* La1 O6 Ta1 Ti1 (space group P312): r2SCAN V/N 13.5 Å3/atom
* As1 Na1 Se2 (space group Cc): rev-vdW-DF2 mass density 4.08 g/cm^3, energy relative to the most stable decomposition products -21 meV/atom
* rhombohedral NiSe: PBE total magnetic moment per atom 0.00 Bohr magnetons per atom
* S2 Sc1 Tl1 (space group P6_3/mmc): r²SCAN with spin-orbit coupling r2SCAN+SOC band gap 0.95 eV; vs lab value: band gap 1.51 eV (optical)